Computed values

CdHgSSe (R3m), (0001) biaxial strain ε∥ = -1.5%, ordered-cell indexing; DFT (PBEsol); lattice parameter a: 4.174 Å; c lattice constant: 20.98 Å
Rb2SnF6 (P-3), neutral Rb vacancy, 27-atom cell; SCAN; net spin magnetic moment per cell: 1 μB; largest single-site spin moment (m_max): 0.076 μB
Lu2Zn17 (R-3m); LAK; electronic DOS in a window of about ±0.4 eV centered on the Fermi energy: 0.212 states/eV per atom
TiO2 (P3121); DFT (PBE); formation enthalpy: -3.0 eV per atom; vs experiment: TiO2 (rutile, P42/mnm): formation enthalpy -226 kcal/mol (298 K)
TiW2 (C2/m); DFT (PBE); formation enthalpy: -0.1 eV per atom
CuAu-ordered Al0.5In0.5As (P-4m2); DFT-LDA; Voigt–Reuss–Hill shear modulus: 34.28 GPa; Hill-averaged Young's modulus: 87.96 GPa; InAs–AlAs mixing energy (F-43m endmembers as reference): 9.863 meV per atom; isotropic Poisson ratio (VRH): 0.283; longitudinal acoustic velocity (polycrystalline average): 4.839 km s⁻¹; vt (polycrystal): 2.662 km s⁻¹
ordered Ta0.5Nb0.5Tc (Fm-3m), (110) slab, 4.5 Å thick film; DFT (PBEsol) (remark: doubtful: it includes the strain energy of another functional's geometry); specific surface energy: 3.0 J/m²
Li2ZnGeO4 (C2/m), (010) surface, 5.8 Å film; rigid-ion Morse (force field); specific surface energy: 1.7 J/m²
W2GeSi3 (Imma); MACE-MPA-0 (machine-learned potential); Voigt–Reuss–Hill shear modulus: 184.4 GPa; Hill-averaged Young's modulus: 452.5 GPa
WMo2Si6 (C222), (001) slab, 6.6 Å thick film; DFT (PBE); workfunction: 4.4 eV
AgCrS2 (R3m); PET-OMat-S (machine-learned potential); volume: 19 Å3/atom; vs experiment: volume 17.93 Å³/atom (4 K, diffraction)
K2Hg2BiSb (P-6m2), In substituting for Hg (next to 3 Sb), 1 in 8; DFT (PBE) (remark: doubtful: it includes the strain energy of another functional's geometry); energy of substitution: 0.4 eV